BN4Sc3 (Pm) was studied in LAK, where its computed band gap E_g equals 1.13 eV. Within PW91, B3Co4 (C2/c) is found to have a computed band gap E_g of 0.00 eV. Within DFT (PBEsol), an ultrathin sheet of Sb3Te6Y is found to have a computed band gap E_g of 0.85 eV. Within HSE06@PBE, β-trisilicon tetranitride ([1-100] axis strained uniaxially by +3.6%) is found to have a computed band gap E_g of 5.74 eV. In experiments on unstrained Si3N4 (amorphous), the band gap is 5.0 eV (approximate value). Within PBE0@PBE, InGaAl2O6 (Pm) is found to have a computed band gap E_g of 4.42 eV. θ-Al2Cu (I4/mcm) (at 9 GPa) was studied in DFT-LDA, where its computed band gap E_g equals 0.00 eV. In experiments on Al2Cu (Al2Cu type, I4/mcm) at ambient pressure, the band gap is 0 eV (a metal, no gap). Ba2NdO6Pa (Fm-3m) was studied in HSE06 hybrid DFT, where its computed band gap E_g equals 4.49 eV. B3P4Sc (Imm2) (under an applied pressure of 3 GPa) was studied in rVV10, where its computed band gap E_g equals 0.00 eV. lanthanum orthotantalate (LaTaO4) (P2/c) (sheared by +6.75% between the [001] and [010] axes) was studied in DFT (PBE) (remark: doubtful: the k-points may have missed a band edge, or a crossing of bands), where its computed band gap E_g equals 3.90 eV. Within WC, rhombohedral barium metatitanate ((0001) in-plane biaxial strain of +3%) is found to have a computed band gap E_g of 2.46 eV. Experiment gives unstrained BaTiO3 (tetragonal, P4mm) a band gap of 3.3 eV. An ultrathin sheet of CdP2S6Zn (in-plane ε_xx = ε_yy = +2%) was studied in HSE06 hybrid DFT, where its computed band gap E_g equals 2.97 eV. Within r2SCAN meta-GGA, Ga3In2N5 (R3m) (sheared by +3% between the [1-100] and [11-20] axes) is found to have a computed band gap E_g of 0.44 eV. In the lab, Ga3In2N5 (alloy, P63mc) shows a band gap of 2.05 eV (film, optical transmission). Ge5Si4Sn (I-4m2) was studied in HSE06 hybrid DFT, where its computed band gap E_g equals 0.79 eV. Within DFT (PBE), GeO4Ti (Cmmm) (ε_biax = +1.6% in the (001) plane, all other strains zero) is found to have a computed band gap E_g of 1.19 eV. GaInN2 (P3m1) was studied in GW (G0W0 from PBE), where its computed band gap E_g equals 0.90 eV. Experiment gives In0.5Ga0.5N (alloy, wurtzite, P63mc) a band gap of 1.75 eV (film, 295 K, optical absorption). Within DFT (PBE), GaN3Sc2 (I4/mmm) ([001] axis strained uniaxially by -1.2%) is found to have a computed band gap E_g of 0.42 eV.